| Crystal | Symmetry | System | Method | Remark | Result | lab value |
|---|---|---|---|---|---|---|
| Ba<sub>2</sub>CaS<sub>6</sub>W | I4/m, tetragonal | (001) plane strained biaxially by -2% | PBEsol | - | lattice parameter a 6.741 angstrom; c lattice constant 10.40 angstrom; ρ 4.858 g/cm³; average nearest-neighbor distance ⟨d<sub>NN</sub>⟩ 2.539 angstrom; shortest bond length from S to its first coordination sphere 2.337 angstrom; d<sub>max</sub> from S to its first coordination shell 2.431 angstrom | - |
| FeNaO<sub>6</sub>Y<sub>2</sub> | R-3, rhombohedral | - | LDA | - | volume 11.0 Å³/atom | - |
| AlCScV | P-6m2, hexagonal | uniaxially strained by -1% along [11-20] | PBEsol | - | volume 13.8 Å³/atom | - |
| H<sub>2</sub>NbO<sub>6</sub>Ta | R-3, rhombohedral | - | r²SCAN | - | harmonic mean of the directional hole effective masses 0.772 mₑ | - |
| C<sub>3</sub>GePb<sub>4</sub> | Amm2, orthorhombic | uniaxially strained by -2% along [001] | PBEsol | - | volume 21.4 Å³/atom | - |
| GeSi<sub>3</sub> | P2/m, monoclinic | - | Tersoff (force field) | - | volume 20.6 Å³/atom | - |
| chalcopyrite CuGaSe<sub>2</sub> | - | - | PBEsol | - | ρ 5.567 g/cm³; average nearest-neighbor distance ⟨d<sub>NN</sub>⟩ 2.402 angstrom; lattice parameter a 5.590 angstrom; c lattice constant 11.12 angstrom; average Ga-site bond length (4 nearest neighbors) 2.445 angstrom | density 5.56 g/cm³ (chalcopyrite), a = 5.614, c = 11.03 Å (chalcopyrite, 298 K) |
| Ba2ZrPbO6 | P4/mmm | - | PBEsol | - | volume 15.2 Å³/atom | - |
| NaCl-type InTe | - | - | AM05 | without LO-TO splitting | highest Γ-point phonon frequency 85 cm-1 | - |
| Si<sub>4</sub>Ti<sub>3</sub>V | Pmmm, orthorhombic | uniaxially strained by -1.2% along [100] | PBEsol | - | calculated bandgap 0.00 eV | - |
| C<sub>6</sub>CrTa<sub>2</sub>W<sub>3</sub> | Cm, monoclinic | - | WC | doubtful | density of states within about 0.4 eV of the Fermi energy 0.448 states/eV per atom | - |
| Ba<sub>2</sub>STe | R-3m, rhombohedral | - | PBEsol+D3 | - | volume 35.9 Å³/atom | - |
| MnO<sub>2</sub> | P4<sub>2</sub>nm, tetragonal | (001) plane strained biaxially by +2% | PBE | - | maximum spin magnetic moment on a single atom 2.515 Bohr magnetons; half-trace of the in-plane stress tensor (compression negative) 6.872 GPa | unstrained MnO2 (rutile, P42/mnm): ordered moment 2.34 μB (for Mn, neutron scattering) |
| GeSi<sub>4</sub> | R3m, rhombohedral | uniaxially strained by +1% along [0001] | Tersoff (force field) | - | total energy per atom referenced to zero strain 1.052 meV/atom; σ (uniaxial, tension positive) 1.643 GPa | - |
| InTe<sub>4</sub>V | P-6m2, hexagonal | ISPIN = 1 | PBE+D3(BJ) | doubtful | density of states within about 0.4 eV of the Fermi energy 0.778 states/eV per atom | - |
| Al<sub>2</sub>CaHfO<sub>6</sub> | Imm2, orthorhombic | uniaxially strained by -1.2% along [100] | PBEsol | - | d<sub>max</sub> from Hf to its first coordination shell 2.100 angstrom; ⟨ε<sub>⊥</sub>⟩ 0.244 % | - |
| NaPd<sub>2</sub> | P6<sub>3</sub>/mmc, hexagonal | (0001) plane strained biaxially by -1.2% | PBE | - | density of states within about 0.4 eV of the Fermi energy 0.615 states/eV per atom; total energy per atom referenced to zero strain 3.124 meV/atom; half-trace of the in-plane stress tensor (compression negative) -2.161 GPa | - |
| Ge3Ga2Te6 | R3m | - | LDA | - | density of states within about 0.4 eV of the Fermi energy 0.312 states/eV per atom | - |
| GdO<sub>4</sub>V | I4<sub>1</sub>/amd, tetragonal | - | LAK | - | harmonic mean of the directional hole effective masses 5.565 mₑ; maximum spin magnetic moment on a single atom 6.702 Bohr magnetons | - |
| In<sub>2</sub>SeTe | R3m, rhombohedral | - | PET-OMat-S+D3(BJ) (machine-learned potential) | - | volume 32.1 Å³/atom | - |
| cubic AgCl<sub>6</sub>Cs<sub>2</sub>In | - | - | HSE06@PBE | - | calculated minimum direct energy gap 2.256 eV | - |
| Co<sub>2</sub>NiPt<sub>5</sub>Si<sub>8</sub> | Cm, monoclinic | - | MACE-MPA-0 (machine-learned potential) | - | compression modulus 188 GPa | - |
| CsLiTa2O6 | Fm-3m | - | PBEsol | - | electron effective mass m* 0.40 mₑ | - |
| Ge<sub>7</sub>Sn | P-43m, cubic | - | PET-OMAD-S (machine-learned potential) | - | compression modulus 59 GPa | - |